Simulation summary

According to r²SCAN, cubic YCu$_4$Fe$_3$O$_{12}$ in Im$\bar{3}$ has a ΔE$_f$ of -1.33 eV per atom.

According to r2SCAN+U, rhombohedral AgCoF$_3$ in R$\bar{3}$c has a max. atomic moment of 2.64 μB, a μ_0M_s of 0.00 T and an E(lowest non-FM order) − E(FM) of -33.7 meV per magnetic atom.

According to GGA-PBE, Ti6SnSb in Pm-3 has a bulk modulus K of 117 GPa.

According to r²SCAN, KCrFeP2 in P4/nmm has a V/N of 20.4 A^3/atom.

According to r2SCAN+D3, monoclinic MgBr$_2$·2H$_2$O in C2/m has a V/N of 14.0 A^3/atom.

At the HSE06 with spin-orbit coupling level, monoclinic TlLuMg$_3$S$_5$ in P2/m shows an offset of the lowest direct bandgap above the fundamental bandgap (HSE06 hybrid functional with spin–orbit interaction) of 0.00 eV and a decrease in the HSE06 bandgap on including SOC of 0.15 eV.

At the GGA-PBE level, tetragonal Ti$_2$Si in I4/mcm shows a density ρ of 4.39 g/cc, an energy above the convex hull of competing phases of 5 meV/atom, an E$_{coh}$ per atom of 5.72 eV per atom and a DOS at E$_F$ of 0.49 per eV per atom.

According to G₀W₀@r2SCAN (with r2SCAN's spin-orbit coupling added), cinnabar mercury(II) telluride has a minimum vertical band gap from one-shot GW with spin-orbit coupling of 1.01 eV and a calculated difference between the direct and fundamental band gaps (G0W0+SOC) of 0.07 eV.

According to GGA-PBE, cubic Nb$_9$Ru$_4$Os$_3$ in Pm$\bar{3}$m has a density ρ of 11.56 g/cc, an energy above the convex hull of competing phases of 16 meV/atom, an E$_{coh}$ per atom of 7.41 eV per atom and a DOS at E$_F$ of 1.04 per eV per atom.

According to r2SCAN+rVV10, monoclinic Cs$_2$MgSnS$_4$ in C2 has a density ρ of 3.41 g/cc, an energy above the convex hull of competing phases of 31 meV/atom and an E$_{coh}$ per atom of 3.66 eV per atom.

According to r²SCAN, orthorhombic ordered Cd$_{0.25}$Zn$_{0.75}$S in Pmn2$_1$ has a bulk modulus K of 73 GPa.

According to r2SCAN+rVV10, GdZnI5 in C2/m has a calculated E$_g$^dir of 2.44 eV.

At the r2SCAN+rVV10 level, orthorhombic K$_2$Pd$_3$S$_4$ in Fddd shows a density ρ of 4.27 g/cc, an energy above the convex hull of competing phases of -14 meV/atom and an E$_{coh}$ per atom of 3.88 eV per atom.

According to r2SCAN+rVV10, BaCr2As2 in I4/mmm has a density ρ of 5.86 g/cc, an energy above the convex hull of competing phases of -56 meV/atom, an E$_{coh}$ per atom of 3.92 eV per atom and a DOS at E$_F$ of 0.55 per eV per atom.

At the r2SCAN+rVV10 level, tetragonal BaMgI$_4$ in I$\bar{4}$2m shows a ΔE$_f$ of -1.58 eV per atom.

At the r²SCAN level, hexagonal LuZr$_2$B$_2$ in P6$_3$/mmc shows a density ρ of 7.62 g/cc, an E$_{coh}$ per atom of 6.19 eV per atom and a DOS at E$_F$ of 0.37 per eV per atom.

According to r²SCAN, orthorhombic LuRhSe$_3$ in Pnma has a modulus of rigidity (G) of 46 GPa and a modulus of elasticity of 117 GPa.

According to r2SCAN+U, monoclinic triiron tetraoxide in P2$_1$/m has a V/N of 11.0 A^3/atom. Experimentally, Fe3O4 (Fd-3m) has a volume of 10.50 Å³/atom (diffraction).

At the r²SCAN level, Sr2NbMoO6 in P4/mmm shows a density ρ of 5.88 g/cc, an E$_{coh}$ per atom of 6.17 eV per atom and a DOS at E$_F$ of 0.116 per eV per atom.

According to r2SCANh, sphalerite (zinc monosulfide) has a net magnetic moment μ of 0.00 μB per atom.

According to GGA-PBE, hexagonal tungsten pentaboride in P$\bar{6}$m2 has a ΔE$_f$ of -0.19 eV per atom.

According to GGA-PBE, Y3Pt3BiSb2 in I-4m2 has a density ρ of 9.77 g/cc, an energy above the convex hull of competing phases of 1 meV/atom, an E$_{coh}$ per atom of 5.28 eV per atom and a DOS at E$_F$ of 0.005 per eV per atom.

According to GGA-PBE, BaBe2P2 in P-3m1 has a net magnetic moment μ of 0.00 μB per atom.

At the r2SCAN+rVV10 level, SrSiS3 in P21/c shows a density ρ of 2.62 g/cc, an energy above the convex hull of competing phases of 86 meV/atom and an E$_{coh}$ per atom of 4.63 eV per atom.

According to HSE, tetragonal thorium oxide sulfide in P4/nmm has a calculated E$_g$^dir of 2.00 eV, a density ρ of 8.80 g/cc and an energy above the convex hull of competing phases of -99 meV/atom. In the lab, it shows an optical gap of 2.22 eV (at an unstated temperature, by optical absorption, on a single crystal) and a density of 8.78 g/cm³ (tetragonal).

At the GGA-PBE level, monoclinic Ta$_3$V$_2$Ru$_5$ in P2/m shows a ΔE$_f$ of -0.28 eV per atom.

According to r2SCAN+D4, tetragonal mercury monoxide in P4$_1$22 has a density ρ of 9.40 g/cc. In experiments on HgO (red, orthorhombic, Pnma), the density is 11.1 g/cm³ (298 K).

According to r2SCAN+U, Ruddlesden-Popper Sr$_2$FeO$_4$ has a V/N of 13.2 A^3/atom.

According to HSE, cubic magnesium molybdate in F$\bar{4}$3m has a ΔE$_f$ of -2.31 eV per atom. When MgMoO4 (C2/m) is measured, the formation enthalpy is -329.9 kcal/mol (298 K).

According to r2SCAN+U, orthorhombic Ti$_6$O$_{11}$ in Amm2 has a max. atomic moment of 0.43 μB, a μ_0M_s of 0.06 T, a magnitude of the spin polarization at the Fermi level of 56 % and an E(lowest non-FM order) − E(FM) of -6 meV per magnetic atom.

According to r2SCAN+U, Cu2Co9O11 in C2/m has an energy above the convex hull of competing phases of 37 meV/atom.

According to HSE, tetragonal Tl$_2$CdCl$_4$ in P4/mmm has a calculated bandgap of 3.41 eV.